DFT results

When RuCo3Si8 [C2/m] is calculated with DFT-LDA, the near-Fermi-level density of states (DOS, window half-width ≈ 0.4 eV) is 0.438 states/eV per atom.

When hexagonal Si2Sn [P6/mmm, hexagonal] is calculated with PW91, the near-Fermi-level density of states (DOS, window half-width ≈ 0.2 eV) is 0.595 states/eV per atom, the average Fermi velocity is 9.983 10⁵ m/s and the ΔE (vs. I41/amd phase) is 155.9 meV atom⁻¹.

We ran AM05 on tetragonal N3W2Zr [I4/mmm, tetragonal] and found that its near-Fermi-level density of states (DOS, window half-width ≈ 0.2 eV) is 0.495 states/eV per atom.

When rock-salt GeS [Fm-3m] is calculated with MS2, the V/N is 19.5 Å³/atom. As measured, GeS (Pnma) has a volume of 20.48 Å³/atom (diffraction).

When orthorhombic ordered In0.5Al0.5P0.5As0.5 [Pmm2, orthorhombic] (-4.5% biaxial strain in the (001) plane) is calculated with GW (G0W0 from PBEsol), the computed energy gap is 1.24 eV.

When HfWN2 [P-6] (+0.75% biaxial strain in the (0001) plane) is calculated with r2SCAN meta-GGA, the cell length a is 5.270 Å, the unit cell dimension c is 5.806 Å, the theoretical density is 13.92 g/cm^3, the ⟨d_NN⟩ is 2.100 Å, the shortest W nearest-neighbour distance is 2.019 Å and the maximum first-shell W–neighbour separation r_max is 2.154 Å.

When Cu2MnGaSe4 [I-4] (+0.8% biaxial strain in the (001) plane) is calculated with GGA-PBEsol, the near-Fermi-level density of states (DOS, window half-width ≈ 0.2 eV) is 0.348 states/eV per atom, the electron spin polarization in an energy window around E_F is 98.90 % and the maximum local spin moment is 4.060 μB.

When tetragonal Fe2NNi2 [P4/mmm, tetragonal] (+1.2% biaxial strain in the (001) plane) is calculated with GGA-PBE, the strain perpendicular to the (001) plane is -0.790 %.

When cubic ordered Mg0.75Zn0.25Se [Pm-3m, cubic] is calculated with SevenNet-l3i5 (machine-learned potential), the bulk modulus B_0 is 67 GPa.

When tetragonal Co2Fe4MnNi3 [P4mm, tetragonal] is calculated with r2SCAN meta-GGA, the near-Fermi-level density of states (DOS, window half-width ≈ 0.2 eV) is 0.683 states/eV per atom, the electron spin polarization in an energy window around E_F is -55.15 % and the maximum local spin moment is 3.326 μB.

We ran PBEsol+D3 on orthorhombic HNaO and found that its ΔH_f is -1.48 eV per atom. Measurements on it find a formation enthalpy of -425.61 kJ/mol, or -1.4704 eV/atom (298.15 K).

We ran GGA-PBE on monoclinic ordered Ge0.8125Si0.1875 [Cm, monoclinic] and found that its cell length a is 26.44 Å, its b-axis lattice constant is 4.041 Å, its unit cell dimension c is 6.982 Å, its theoretical density is 4.595 g/cm^3, its ⟨d_NN⟩ is 2.459 Å and its β (conventional cell) is 94.96 °.

When tetragonal GeSiW [I4mm, tetragonal] (+1.12% shear strain between [100] and [001]) is calculated with revTPSS, the near-Fermi-level density of states (DOS, window half-width ≈ 0.2 eV) is 0.147 states/eV per atom.

When cubic ReW3 [Pm-3n, cubic] (-4.5% biaxial strain in the (001) plane, other dimensions held) is calculated with SevenNet-l3i5 (machine-learned potential), the energy relative to the unstrained structure is 152.7 meV atom⁻¹ and the mean biaxial stress (tension positive) is -39.04 GPa.

We ran GGA-PBE on rhombohedral ordered In0.5Ga0.5P0.5As0.5 [R3m, rhombohedral] (+1.5% biaxial strain in the (0001) plane) and found that its strain perpendicular to the (0001) plane is -0.706 %.

We ran GGA-PBEsol on CsCl-type RbBr [Pm-3m] and found that its ΔH_f is -2.00 eV per atom. When RbBr (cubic, Fm-3m) is measured, the formation enthalpy is -394.6 kJ/mol (298 K).

When orthorhombic AuTi [Pmma, orthorhombic] (at 9 GPa) is calculated with CHGNet 0.3.0 (machine-learned potential), the V/N is 16.1 Å³/atom. In experiments on AuTi (Pm-3m) at ambient pressure, the volume is 17.23 Å³/atom (diffraction).

We ran LAK on ZnGaAlSe4 [I-4] and found that its V/N is 25.2 Å³/atom.

We ran AM05 on Y2GaN3 [P3m1] (on the lattice of In2GaN3) and found that its electron effective mass is 0.32 m_0.

When rhombohedral CNZr3 [R-3, rhombohedral] (+1.6% uniaxial strain along [0001], other dimensions held) is calculated with r2SCAN+SOC, the near-Fermi-level density of states (DOS, window half-width ≈ 0.2 eV) is 0.683 states/eV per atom.

When rhombohedral Br4K6O [R-3c, rhombohedral] is calculated with GGA-PBE, the computed energy gap is 1.67 eV.

We ran DFT-LDA on PbMgSeTe [P3m1] and found that its V/N is 33.2 Å³/atom.

We ran rSCAN on quartz-type AlAsO4 and found that its ΔH_f is -2.23 eV per atom. Experiment gives it a formation enthalpy of -1431.1 kJ/mol (298.15 K).

When tetragonal ordered Sc0.8Al0.2N [I4/m, tetragonal] is calculated with GGA-PBEsol, the cell length a is 6.939 Å, the unit cell dimension c is 4.423 Å, the theoretical density is 4.318 g/cm^3 and the ⟨d_NN⟩ is 2.154 Å.